Fe2Co3Ni (space group P4mm) by r²SCAN -> lattice parameter along the a axis 2.469 Å, c-axis length 10.92 Å, D_calc 8.658 g/cm³, ⟨dNN⟩ 2.465 Å
NbIr (space group P4/mmm), -1% uniaxial strain along [100] by PET-OMAD-S (machine-learned potential) -> volume per atom 15.5 A^3/atom; vs observed: unstrained NbIr (P4/mmm): volume = 15.65 Å³/atom (diffraction)
ordered Si0.1Ge0.9 (space group I-4m2, #119) by r²SCAN -> volume per atom 22.5 A^3/atom
CaLa2ZrO6 (space group R-3) by MACE-MPA-0 (machine-learned potential) (remark: without LO-TO splitting) -> highest optical phonon frequency at Γ 630 cm-1
ordered Cs0.25K0.25Rb0.5MgP (space group I4mm, #107), ε_biax = +2% in the (100) plane, all other strains zero by GGA-PBEsol -> softest optical mode frequency at q = 0 (negative if unstable) 58.55 cm-1, ε∞ (isotropic average) 6.392, n_avg (long-wavelength limit, mean over directions) 2.528
Na2CdSnS4 (space group I-4, #82), strained +2.25% in shear between [110] and [001] by PET-MAD-S 1.6 (machine-learned potential) -> energy difference ΔE with respect to the unstrained lattice 0.756 meV atom⁻¹, shearing stress 0.372 GPa
ZrNbV2Ge2 (space group P4mm, #99) by HSE -> calculated electronic band gap 0.00 eV
Cu2CdVS2Se2 (space group Fmm2, #42) by SevenNet-0 (machine-learned potential) (remark: without LO-TO splitting) -> highest optical phonon frequency at Γ 353 cm-1
chalcopyrite ZnSiN2, ε_biax = +1% in the (001) plane, all other strains zero by HSE -> calculated minimum direct energy gap 4.752 eV
InGaAsSb (space group Pmm2), -3% uniaxial strain along [100] by MACE-MPA-0+D3(BJ) (machine-learned potential) -> softest optical mode frequency at q = 0 (negative if unstable) 32.75 cm-1
Sr2Sb2O2S3 (space group C2/m, #12) by PBEsol+D3(BJ) -> conduction-band effective mass 0.35 m_e
double perovskite Ba2YSbO6 (space group Fm-3m) by HISS+SOC -> calculated minimum direct energy gap 7.089 eV
Cs2PtH4 (space group I4/mmm, #139) by HSE -> D_calc 4.471 g/cm³, ⟨dNN⟩ 2.083 Å, lattice parameter along the a axis 6.321 Å, c-axis length 8.645 Å, average nearest-neighbor distance at the 8-coordinate Cs site 3.163 Å
MgBeGe2P4 (space group I-4, #82) by DFT-LDA -> volume per atom 19.3 A^3/atom
wurtzite ZnS (space group P63mc, #186), uniaxial strain ε = -1.6% along [11-20] by GGA-PBEsol -> energy difference ΔE with respect to the unstrained lattice 1.558 meV atom⁻¹, uniaxial stress σ (positive in tension) -1.529 GPa
ordered TlGaS1.5Te0.5 (space group P3m1, #156), at p = 0.5 GPa by HSE06+D3(BJ) -> calculated minimum direct energy gap 0.707 eV